compound; space group; case; method; remark; top zone-centre optical mode [cm^-1]; measured
Li₃BiTe₄; Cmmm; -; PET-OMAD-S (machine-learned potential); without LO-TO splitting; 277; -
Cd5ZnSSe5; R3; +0.5% biaxial strain in the (0001) plane; Stillinger-Weber (force field); without LO-TO splitting; 353; -
Na₂CdGeTe₂Se₂; C2; fixed Ag₂CdGeTe₂Se₂ cell; DFT-PBEsol; without LO-TO splitting; 283; -
BaSrAuP; F-43m; -; DFT-HSE06; without LO-TO splitting; 141; -
InGa₂BAs₄; Pmm2; -; MACE-MPA-0 (machine-learned potential); without LO-TO splitting; 393; -
HfZrGe; P4/nmm; -; PET-OMAD-S (machine-learned potential); without LO-TO splitting; 273; -
TaCoGe; P4/nmm; -; DFT-PBEsol; without LO-TO splitting; 323; -
eta-AuSn₄; Ccce; uniaxially strained by -1.5% along [100]; DFT-r2SCAN; without LO-TO splitting; 138; -
In₆GaP₇; R3m; -; DFT-r2SCAN; without LO-TO splitting; 363; -
CoNiGeSi₃; R3m; uniaxial [0001] strain of +1.6%, laterally clamped; DFT-PBEsol; without LO-TO splitting; 357; -
NaScOsH₆; F-43m; -; DFT-r2SCAN; without LO-TO splitting; 2052; -
SiGe; R-3m; -; PET-OMat-S (machine-learned potential); without LO-TO splitting; 473; Si0.5Ge0.5 (diamond-type random alloy, Fd-3m): highest zone-centre phonon 490 cm⁻¹ (film, 300 K, Raman scattering)